- Fe2CoPt (P-6m2): LDA net magnetic moment μ 1.7 Bohr magnetons per atom
- C8H18As2O4 (C2/m): r2SCAN+D3(BJ) V/N 10 Å3/atom
- MgHgZn3S5 (Imm2): rSCAN computed lowest direct bandgap 1.791 eV
- C26H18Se2 (P-1), at a pressure of 1 GPa: LDA computed band gap 1.8 eV
- FeTlO3 (R-3), +0.75% [1-100]/[11-20] shear strain: HSE06 net magnetic moment μ 0.0 Bohr magnetons per atom
- cinnabar-type HgSe (P3221), at 1 GPa: PET-MAD-S 1.6+D3(BJ) (machine-learned potential) lowest zone-center optical phonon frequency (negative if imaginary) 33.22 cm^-1
- Hf3ZrN2Te2 (P3m1): HSE06 electronic density of states near the Fermi level (within about 0.2 eV) 0.333 states/eV per atom
- Sc2CoAs (Amm2): MACE-MPA-0 (machine-learned potential) V/N 17 Å3/atom
- CuBS2 (P21), uniaxially strained by +0.75% along [001]: PBEsol computed lowest direct bandgap 0.893 eV; vs lab value: unstrained CuBS2 (I-42d): band gap = 3.61 eV (powder, UV-Vis diffuse reflectance)
- Ca3Y (Cmmm): optB88-vdW (remark: doubtful: it includes the strain energy of another functional's geometry) formation enthalpy 0.1 eV per atom
- Mn6GaGe (P4/mmm): PBEsol (remark: not the ground state) G_VRH 62.22 GPa, isotropic Young's modulus in the Voigt–Reuss–Hill (VRH) scheme 169.8 GPa, elastic stiffness constant C11 260.9 GPa, elastic stiffness constant C12 163.9 GPa, elastic stiffness constant C13 201.7 GPa, elastic stiffness constant C33 219.9 GPa
- CoAsS (P21/c): HSE06 computed band gap 0.8 eV; vs lab value: CoAsS (cobaltite, Pca21): band gap = 0.6 eV (298 K)